Computed values

Formula	Symmetry	Case	experiment	Method	Remark	Calculated energy gap [eV]
Hf2CN	P4/mmm	-	-	optB88-vdW	-	0.00
Ga2Al2PAs3	P-4m2	-	-	HSE06@PBE	-	1.90
ZnTe	P6_3mc	ε = +1% along [0001], all other strain components zero	unstrained ZnTe (F-43m): band gap 2.26 eV (bulk)	r2SCANh	-	2.45
Cs2AgTaS4	Fddd	-	-	GGA-PBE	-	2.59
TaNb2N3	P-6m2	(0001) in-plane biaxial strain of +3%	-	r²SCAN	-	0.00
GeSb2Se2Te2	-	isolated sheet, uniaxial ε = +2.25% along the shortest lattice translation	-	GGA-PBEsol	doubtful: the k-points may have missed a band edge, or a crossing of bands	0.52
IrIn6Si2O8	Fm-3m	(001) in-plane biaxial strain of -1.2%	-	GGA-PBE	-	0.00
PtIr2Al6	Pmmm	-	-	r²SCAN	-	0.00
Ge3Si7	Cm	uniaxial strain ε = -2.4% along [010]	Si0.7Ge0.3 (alloy, amorphous): optical gap 1.55 eV (film, hydrogenated (a-Si1-xGex:H), glow discharge)	RPBE	-	0.27
Ta2S5	Pmm2	-	-	GGA-PBE	-	0.00
orthorhombic tridymite (SiO2)	C222_1	(100) biaxial strain, ε_∥ = -2.4%, ε_⊥ = 0	unstrained SiO2 (hexagonal, P3121): band gap 8.9 eV (direct)	GGA-PBEsol	-	5.64
WTiGe2	Pmm2	ε = -2.25% along [001], all other strain components zero	-	GGA-PBEsol	-	0.00
AuNiSn2	P-6m2	-2.4% biaxial strain in the (0001) plane	-	GGA-PBE	-	0.00
SnSi2O6	C2	-	-	HSE	-	5.22
Sr2HfSnO6	Fm-3m	at p = 6 GPa	-	PBE0@PBE	-	6.62
Ge3Si	C2/m	uniaxial strain ε = +1% along [001]	-	GGA-PBEsol	-	0.31
MoW3S8	Imm2	uniaxial strain ε = -1.2% along [001]	Mo0.25W0.75S2 (alloy, P63/mmc): optical gap 1.9 eV (1 layer, reflectance contrast at room temperature)	vdW-DF-cx	-	0.84
WSSe	-	isolated sheet, keeping the PtSSe lattice	-	r²SCAN	-	0.00
Sc2Ge2Se5	P-3m1	-	-	HSE03	-	1.07
GaAlSb2	Pmc2_1	-	-	HSE06@PBE	-	1.01
CdI2-type MgI2	P-3m1	(0001) in-plane biaxial strain of -1%	-	HSE	-	4.46
Mo4SeTe7	Pm	-	-	PBE+D3(BJ)	-	0.00
Heusler VCo2Al	-	-	-	r²SCAN	-	0.00
Sc2Ge2Te5	P-3m1	-	-	PBEsol0	-	1.66
Ga2AlPAs2	Imm2	-	-	HSE06@PBE	-	1.73
GaAlBi2	P-4m2	-	-	PBE0	-	0.67
TaVO5	I4mm	at 5 GPa	-	GGA-PBE	-	0.21
Cd3Ga2SnO8	Cm	+2.4% biaxial strain in the (001) plane	-	HSE06@PBE	-	2.01
Ti2SnO6	C222	-	-	GW (G0W0 from PBEsol)	-	5.57
cubic perovskite CaHfO3	Pm-3m	-	-	GGA-PBE	-	3.67
hexagonal WC	P-6m2	(0001) biaxial strain, ε_∥ = -4.5%, ε_⊥ = 0	unstrained WC (P-6m2): band gap 0 eV (a metal, no gap)	GGA-PBEsol	-	0.00
Ga3PAsSb	Imm2	(001) in-plane biaxial strain of -0.5%	-	HSE06@PBE	-	1.02